DFT (r2SCAN) run on Ca₃Cu₂O₄Cl₂ (I4/mmm) finished: density of states within about 0.4 eV of the Fermi level = 0.135 states/eV per atom
DFT (LDA) run on ScIn₃O₆ (R3), titanium substitutional on scandium, 1 in 4 (remark: doubtful: it includes the strain energy of another functional's geometry) finished: substitution energy = 1.73 eV
hybrid DFT (HSE06) run on zinc-blende CdSe, (110) face, 8.6 Å film finished: ionization energy = 6.27 eV; vs experiment: CdSe (wurtzite, P63mc): ionisation energy 6.62 eV ((110) face, photothreshold)
DFT (LDA) run on Zr₂GeSiO₈ (I4̄), neutral vacancy on the oxygen sublattice (next to 1 Ge), 24-atom cell, from the pure elements (remark: doubtful: it includes the strain energy of another functional's geometry) finished: formation energy = 4.45 eV
DFT (LDA) run on Ir₅CoAl₆ (Cmmm), (010) face, 6.4 Å film finished: net magnetic moment = 0.00 μB/atom
DFT-PBEsol run on Ca₃Ga₈ (C2/m) finished: density of states within about 0.4 eV of the Fermi level = 0.334 states/eV per atom
DFT-PBEsol run on Si3C (R-3m), neutral Si vacancy (next to 4 Si), 32-atom cell, Si-rich finished: formation energy = -1.23 eV
hybrid DFT (HSE06) run on ScAl₅N₆ (R3), neutral vacancy on the aluminum sublattice (site 2 of 3), 24-atom cell finished: theoretical widest gap near the Fermi level = 2.435 eV, theoretical gap between filled and empty levels = 0.000 eV, net spin moment of the cell = 3 μB, largest spin moment on one atom = 0.556 μB
SevenNet-l3i5 (machine-learned potential) run on Li₂Ge₂TaNbO₁₀ (P2₁/m) finished: shear modulus (Hill average) = 45.17 GPa, Young's modulus (Hill average) = 117.0 GPa, highest zone-centre vibration of the computed cell = 910.4 cm⁻¹, energy of mixing from LiGeNbO5 and LiGeTaO5 in the Pnma structure = 1.260 meV/atom
PET-OMat-S (machine-learned potential) run on Cd₅S₃Te₂ (I4̄m2) (remark: without LO-TO splitting) finished: highest zone-center phonon frequency = 252 cm-1
DFT-PBEsol run on HfTaC₂ (R3̄m), (101̄0) face, 5.5 Å film finished: surface energy = 4.05 J/m2
MACE-MPA-0 (machine-learned potential) run on ScNbO₄ (I4₁/a) finished: elastic constant C11 = 302.2 GPa, elastic constant C12 = 134.6 GPa, elastic constant C13 = 63.13 GPa, elastic constant C33 = 184.9 GPa, elastic constant C44 = -4.27 GPa, highest zone-centre vibration of the computed cell = 757.8 cm⁻¹
r2SCAN+D3(BJ) run on Sn₄S₇Se (Cm), arsenic substitutional on sulfur (site 3 of 7), 7.14% As finished: theoretical widest gap near the Fermi level = 0.586 eV, theoretical gap between filled and empty levels = 0.000 eV
r2SCAN+rVV10 run on NaNCO (R3m), (112̄0) face, 8.6 Å film finished: electron affinity = 1.33 eV
DFT (r2SCAN) run on AgCrP₂Se₆ (C2), free-standing 2D crystal, 1 layer finished: electron affinity = 4.57 eV
DFT-PBEsol run on In4GaSb2As3 (Cm) finished: energy of mixing from In4GaSb5 and In4GaAs5 in the Imm2 structure = 8.924 meV/atom
DFT (r2SCAN) run on TiMoN2 (P-6m2), neutral Mo vacancy, 36-atom cell, from the pure elements (remark: doubtful: it includes the strain energy of another functional's geometry) finished: formation energy = 2.62 eV
DFT-PBEsol run on L12 Fe₃Ni finished: net magnetic moment = 1.59 μB/atom
DFT-PBEsol run on CoNi₆ (C2/m), (100) face, 14.9 Å film finished: work function = 4.81 eV
DFT-PBEsol run on HgZnO₂ (R3m) finished: lattice constant a = 3.321 Å, lattice constant c = 17.79 Å
DFT (LDA) run on MnFePdNi (Pmm2), (110) face, 8.5 Å film finished: density of states within about 0.2 eV of the Fermi level = 0.888 states/eV per atom, spin polarisation near the Fermi level = -54.78 %, largest spin moment on one atom = 3.794 μB
DFT-PBEsol run on GeSi₂N₄ (P2₁/m), carbon substitutional on nitrogen (site 3 of 4), 1 in 16 finished: net spin moment of the cell = 1 μB, largest spin moment on one atom = 0.229 μB
DFT (r2SCAN) run on D023 ZrAl3 (I4/mmm) finished: formation energy = -0.53 eV/atom; vs experiment: formation enthalpy -196 kJ/mol (Knudsen effusion)
rev-vdW-DF2 run on TaWTe₄ (P6̄m2) finished: lattice constant a = 3.605 Å, lattice constant c = 13.96 Å